Computed values

formula; symmetry; system; experimental value; functional; remark; calculated smallest valence-to-conduction band gap at the same k-point [eV]
orthorhombic GaLiK2As2; Cmce; (110)-oriented surface, 9.6 Å thick layer; -; r2SCAN; -; 1.376
orthorhombic ordered AlAs0.6Sb0.4; Imm2; -; -; HISS; -; 1.581
B-type Lu2O3; -; (100)-oriented surface, 11.2 Å thick layer; bulk Lu2O3 (Ia-3): band gap = 5.5 eV; HISS; -; 5.391
tetragonal Rb2N3I; P4/mbm; (100)-oriented surface, 15.5 Å thick layer; -; HSE06; -; 4.914
Ca3N2; C2/m; -; Ca3N2 (α, anti-bixbyite, Ia-3): band gap = 1.55 eV; HSE06; -; 2.483
monoclinic ordered Sb2S0.5Te2.5; C2/m; -; -; HLE16; -; 0.498
monoclinic ordered Tl2S0.5Se0.5; C2/m; (010)-oriented surface, 6.5 Å thick layer; -; vdW-DF2; -; 0.680
trigonal Ti2HfSiC4; P3m1; (11-20)-oriented surface, 5.0 Å thick layer; -; PBEsol; -; 0.390
hexagonal LaSF; P-6m2; (11-20)-oriented surface, 16.4 Å thick layer; bulk LaSF (tetragonal, PbFCl type, P4/nmm): optical gap = 3.0 eV (diffuse reflectance); HSE06; -; 2.730
tetragonal TlAgI2; I4/mcm; -; -; HSE06; -; 2.238
monoclinic InSc2N3; C2/c; -; -; HSE06; -; 2.625
orthorhombic CsHO; Pnma; (100)-oriented surface, 6.6 Å thick layer; -; HSE06; -; 3.778
monoclinic ordered In0.5Ga0.5P; Cm; -; In0.5Ga0.5P (alloy, F-43m): band gap = 1.9 eV (295 K); HSE06; -; 1.833
orthorhombic Zn3STe2; Imm2; (100)-oriented surface, 12.4 Å thick layer; -; HISS; -; 3.143
orthorhombic NbK3Se2Te2; Fmm2; (110)-oriented surface, 12.1 Å thick layer; -; r2SCAN; -; 1.692
tetragonal ordered Ba0.5Ca0.5Te2; P4/nbm; (100)-oriented surface, 13.8 Å thick layer; -; LDA; -; 1.055
hexagonal ZnCaPH; P63mc; (11-20)-oriented surface, 4.0 Å thick layer; -; HISS; -; 3.275
YLuO3; R-3; (0001) surface, 14.9 Å film; -; HISS; -; 4.158
orthorhombic Sb2Se3; -; -; smallest direct gap = 1.22 eV; LDA; -; 0.733
monoclinic AgYS2; C2; (100)-oriented surface, 13.3 Å thick layer; -; PBEsol; -; 1.466
orthorhombic Cd2BeSeTe2; Imm2; (010)-oriented surface, 6.4 Å thick layer; -; r2SCAN; -; 1.550
monoclinic SnBa2Te3; C2/c; (001)-oriented surface, 13.6 Å thick layer; -; WC; -; 1.731
Cs5CuSb2; R-3m; (11-20) surface, 9.5 Å film; -; HSE06; -; 0.610
rhombohedral ZnYPS; R-3m; 2D form, 2 layers thick; -; rev-vdW-DF2; doubtful: the cell isn't fully relaxed; 1.074